wurtz-stannite AgCd2GaSe4 (Pmn21): theory against experiment

Band gap. Experiment gives 1.7 eV (293 K, optical absorption edge). Calculations give 0.29 eV with DFT (LDA), 1.95 eV with DSH, 0.99 eV with DFT-r2SCAN, 1.33 eV with TPSSh, 0.44 eV with BLYP, 0.47 eV with SG4, 0.73 eV with TM, 1.02 eV with r²SCAN+D4, 1.67 eV with GW (G0W0 from r²SCAN), 0.41 eV with DFT-PBEsol, 0.98 eV with r²SCAN+rVV10, 1.78 eV with TASK, 1.33 eV with LAK and 1.52 eV with DFT-HSE06.